Computed values

According to SevenNet-l3i5 (machine-learned potential), cubic RuNi₂Ge (ruthenium nickel germanide) in Fm-3m, cubic has a volume of 12.7 Å³/atom. According to PET-OMat-S (machine-learned potential), a two-dimensional crystal of nickel oxide (NiO) (in-plane εxx = εyy = -2%) has an energy relative to the unstrained cell of 14.36 meV/atom and a mean in-plane stress, positive in tension of -3.137 N/m. According to DFT (PBEsol), YPtGa3 in I-4m2 has a volume of 17.8 Å³/atom. At the DFT (PBEsol) level, InGa2Al2As5 in I-4m2 (+1% biaxial strain in the (001) plane) shows a hole mass (harmonic mean over directions) of 0.106 m_e, an energy relative to the unstrained cell of 1.335 meV/atom and a mean in-plane stress, positive in tension of 0.948 GPa. At the DFT (PBE) level, tetragonal TlAlH₄ (thallium aluminum hydride) in I4/mcm, tetragonal shows an energy of formation of 0.13 eV/atom. According to GLLB-SC, cubic Rb₂PdF₆ (rubidium palladium fluoride) in Fm-3m, cubic ((001) in-plane biaxial strain of -3%) has a calculated band gap of 3.91 eV. According to DFT-LDA, orthorhombic ordered Zr₀.₅Ti₀.₅O₂ in Pnc2, orthorhombic has a calculated smallest direct gap of 3.098 eV. When Zr0.5Ti0.5O2 (alloy, Pbcn) is measured, the band gap is 3.65 eV (diffuse reflectance at room temperature). According to EAM (force field), trigonal Co-Fe-Ni compound CoFeNi in P3m1, trigonal has a bulk modulus of 156 GPa. When CoFeNi (alloy, Fm-3m) is measured, the bulk modulus is 177 GPa (from single-crystal sound velocities). At the PET-MAD-S 1.6 (machine-learned potential) level, NbCrN in P4/nmm (-1.5% biaxial strain in the (001) plane, other dimensions held) (remark: without LO-TO splitting) shows a top optical phonon of 645 cm-1. At the PBE+D3 level, tetragonal sodium thallide (NaTl) in I4₁/amd, tetragonal shows a calculated band gap of 0.00 eV. At the r2SCAN meta-GGA level, orthorhombic Ru-Bi compound RuBi₂ in Pnnm, orthorhombic (fixed RuSb₂ cell) shows a mean distance to the nearest neighbour of 2.618 Å and a mean distance from the Bi site to its 6 nearest neighbours of 2.887 Å. According to r2SCAN meta-GGA, tetragonal ZnNiPCl in I-4m2, tetragonal (under an applied pressure of 1.5 GPa) has a density of states within about 0.2 eV of the Fermi level of 0.531 states/eV per atom. At the PET-MAD-S 1.6 (machine-learned potential) level, 2H-SiC in P63mc shows an energy relative to the R3m structure of 10.83 meV/atom. At the RPBE level, rhombohedral Zr₃PtS₈ (zirconium platinum sulfide) in R-3m, rhombohedral shows a calculated band gap of 0.53 eV. At the r2SCAN+rVV10 level, tetragonal TiWO₄ (titanium tungsten oxide) in I-4m2, tetragonal ((001) in-plane biaxial strain of -0.75%) shows a density of states within about 0.2 eV of the Fermi level of 0.282 states/eV per atom. At the BLYP level, a two-dimensional crystal of TaSnS₄ (tantalum tin sulfide) shows a density of states within about 0.2 eV of the Fermi level of 0.412 states/eV per atom.